## CdI2-type platinum(IV) oxide, two-dimensional structure, 5L
LDA results
electron affinity: 5.98 eV

## WSTe (R3m), two-dimensional structure, 2L
LDA results
remark: doubtful
ionization potential: 5.95 eV

## TaFeP (Pnma), (001) surface, 6.9 Å film
PBEsol results
remark: doubtful
surface energy: 3.29 J/m²

## CuPt-ordered InGaP2 (R3m), (11-20) slab, 6.0 Å thick film
HSE06@PBE results
ionization potential: 5.68 eV

## SnBiSbTe4 (R3m), two-dimensional structure, 2L
rev-vdW-DF2 results
remark: doubtful
ionization potential: 4.96 eV

## WNbO4 (Cmmm), (010) slab, 10.6 Å thick film
r2SCAN results
density of states within about 0.2 eV of the Fermi level: 0.434 states/eV per atom

## scandia (Pbcn)
PBEsol results
remark: doubtful
hole mass (harmonic mean over directions): 1.348 m_e

## Hg2Mg5ZnS4Se4 (P1)
PET-OMat-S+D3(BJ) (machine-learned potential) results
shear modulus (Hill average): 16.52 GPa
Young's modulus (Hill average): 45.01 GPa
highest zone-centre vibration of the computed cell: 368.1 cm⁻¹
energy of mixing from HgZn3S2Se2 and HgMg3S2Se2 in the Cm structure: 8.968 meV/atom
Poisson's ratio (Hill average): 0.362
longitudinal speed of sound in a polycrystal: 4.174 km/s

## hexagonal-diamond germanium, (10-10) slab, 10.4-Å-thick slab passivated with hydrogen
HSE06 results
theoretical band gap: 1.35 eV

## t-zirconium dioxide, (100) slab, 7.2 Å thick film
PBE results
ionization potential: 5.83 eV

## LiBiCl4 (C2/m), sheet, 3 layers
SevenNet-l3i5+D3(BJ) (machine-learned potential) results
cleavage energy: 0.17 J/m²

## Ag2CuAl2 (Immm), (010) surface, 5.9 Å film
PBEsol results
surface energy: 1.46 J/m²

## K2AgBiSb2 (P-4m2)
PW91 results
density of states within about 0.4 eV of the Fermi level: 0.145 states/eV per atom

## Al2PAs (R3m), Ge atom occupying a P lattice site (Ge(P)), +1.2% equibiaxial strain in (0001) ∥ cubic {111}, replacing 1 in every 7
rSCAN results
largest spin moment on one atom: 0.097 μB

## Nb2SiC (P4/mmm), (110) slab, 9.7 Å thick film
PBE results
density of states within about 0.2 eV of the Fermi level: 0.522 states/eV per atom

## aluminum arsenide, (110) slab, 6.0 Å thick film
r2SCAN results
theoretical smallest direct gap: 0.848 eV
experiment: bulk AlAs (zincblende, F-43m): smallest direct gap 3.03 eV (300 K, excitonic gap, high impurity content, photoluminescence)

## indium(III) phosphide, (110) slab, 8.3 Å thick film
PBEsol results
electron affinity: 3.96 eV
experiment: electron affinity 4.4 eV ((110) face, derived from the photoelectric threshold)

## Mo2Fe (Fmmm), (001) slab, 12.9 Å thick film
PBE results
remark: doubtful
density of states within about 0.2 eV of the Fermi level: 0.911 states/eV per atom
largest spin moment on one atom: 2.230 μB

## SnSi2Ge3 (Imm2)
SCAN results
theoretical band gap: 0.40 eV

## Fe5Co4Pt (P4/mmm)
PET-OMat-S (machine-learned potential) results
elastic constant C44: 112.9 GPa
Poisson's ratio (Hill average): 0.321

## cubic ruthenium diselenide, (001) slab, 8.9 Å thick film
PBE results
electron affinity: 4.25 eV

## ditungsten boride (I4/mcm), neutral H interstitial defect (H(i)), in the boron-rich limit, using a cell of 24 atoms
r2SCAN results
defect formation energy: 0.86 eV

## caesium dichloroiodide (R-3m), (11-20) slab, 15.0 Å thick film
LDA results
ionization potential: 5.83 eV

## SnSe2, Bi substituting for Sn in a sheet, 8.33% Bi
HSE03 results
theoretical widest gap near the Fermi level: 0.775 eV
theoretical gap between filled and empty levels: 0.082 eV
net spin moment of the cell: 1 μB
largest spin moment on one atom: 0.078 μB

## In2GaAlP4 (Cm), (010) slab, 6.0 Å thick film
HSE06@PBE results
theoretical band gap: 1.78 eV
experiment: bulk Al0.25Ga0.25In0.5P (alloy, F-43m): band gap 2.25 eV (disordered alloy, at direct-indirect crossover composition)

## HfTiGeSi3 (C2), Sb atom occupying a Ge lattice site (Sb(Ge)), doped with 16.7% antimony
rVV10 results
density of states within about 0.4 eV of the Fermi level: 0.332 states/eV per atom

## Ti2PtAu (P4/mmm), (110) slab, 6.0 Å thick film
WC results
density of states within about 0.2 eV of the Fermi level: 1.010 states/eV per atom

## BaSrTi2O6 (Amm2), Zr substituting for Ti, 1 in 6
r2SCAN results
substitution energy: -0.65 eV

## antiferrodistortive STO
GW (G0W0 from PBE) results
theoretical band gap: 3.41 eV
experiment: band gap 3.25 eV (perovskite, single crystal, 8 K, time-gated photoluminescence)

## Al8As3PSb4 (I-4m2)
PBE results
hole mass (harmonic mean over directions): 0.194 m_e
energy of mixing from Al2AsSb and Al2PSb in the P-4m2 structure: 1.422 meV/atom

## InGa2N3 (Cmc21), (100) slab, 5.0 Å thick film
PBEsol results
electron affinity: 4.82 eV

## Sn2Si2Ge3C (Cm), (010) slab, 3.9 Å thick film
PBE results
mean distance to the nearest neighbour: 2.235 Å
distance between the film's outermost nuclei: 2.801 Å
shortest distance between two atoms: 1.824 Å